{"compound": "hexagonal close-packed Al", "system": "-1.6% equibiaxial strain in (0001)", "method": "PBE", "mean atomic volume [Å³/atom]": 16.3, "measured": "unstrained Al (Fm-3m): volume = 16.60 Å³/atom (diffraction)"}
{"compound": "Si2CGe", "space_group": "Cm", "system": "-1% biaxial strain in the (001) plane", "method": "GFN1-xTB (tight binding)", "mean atomic volume [Å³/atom]": 18.7}
{"compound": "Ni", "method": "r²SCAN", "mean atomic volume [Å³/atom]": 10.5, "measured": "volume = 10.94 Å³/atom (293 K, diffraction)"}
{"compound": "trigonal Ca2NF", "space_group": "P-3m1, #164", "method": "SevenNet-0+D3(BJ) (machine-learned potential)", "mean atomic volume [Å³/atom]": 15.5}
{"compound": "monoclinic Zn5S3Se2", "space_group": "Cm, #8", "system": "under uniaxial strain of +1% in the [001] direction", "method": "PBE", "mean atomic volume [Å³/atom]": 21.6}
{"compound": "trigonal InBN2", "space_group": "P3m1, #156", "system": "P = 4 GPa", "method": "PBE", "mean atomic volume [Å³/atom]": 10.5}
{"compound": "orthorhombic MnSO4", "space_group": "Cmcm, #63", "method": "PBE", "mean atomic volume [Å³/atom]": 12.6, "measured": "volume = 12.09 Å³/atom (diffraction)"}
{"compound": "orthorhombic Sn2GaCuO6", "space_group": "Pmm2, #25", "method": "MACE-MPA-0 (machine-learned potential)", "mean atomic volume [Å³/atom]": 12.4}
{"compound": "tetragonal Ni3Pd3CoMn", "space_group": "P-4m2, #115", "system": "-3% equibiaxial strain in (001)", "method": "r²SCAN", "mean atomic volume [Å³/atom]": 12.5}
{"compound": "δ′-Ti2N", "space_group": "I41/amd", "system": "-0.75% biaxial strain in the (001) plane", "method": "PBEsol", "mean atomic volume [Å³/atom]": 12.2, "measured": "unstrained Ti2N (I41/amd): volume = 12.58 Å³/atom (diffraction)"}
{"compound": "rhombohedral NbInCS", "space_group": "R3m, #160", "method": "PBEsol", "mean atomic volume [Å³/atom]": 16.8}
{"compound": "monoclinic AsSbSe2Te", "space_group": "P2/m, #10", "method": "rev-vdW-DF2", "mean atomic volume [Å³/atom]": 26.8}